Simulation summary

Q: What does r²SCAN give for 4H-silicon carbide (+1% biaxial strain in the (10-10) plane)?
A: The volume is 11 Å³ per atom.
In the lab, unstrained SiC (R3m) shows a volume of 10.33 Å³/atom (diffraction).

Task: estimate the GGA-PBEsol result for AuCuSe₄SnZn (space group I-4).
Answer: volume 24 Å³ per atom

Task: estimate the PET-OMat-S (machine-learned potential) result for chalcopyrite BCuS₂ (+3% biaxial strain in the (110) plane).
Answer: volume 15 Å³ per atom

Task: estimate the PET-OMat-S (machine-learned potential) result for In4GaP5 (space group I-4).
Answer: volume 25 Å³ per atom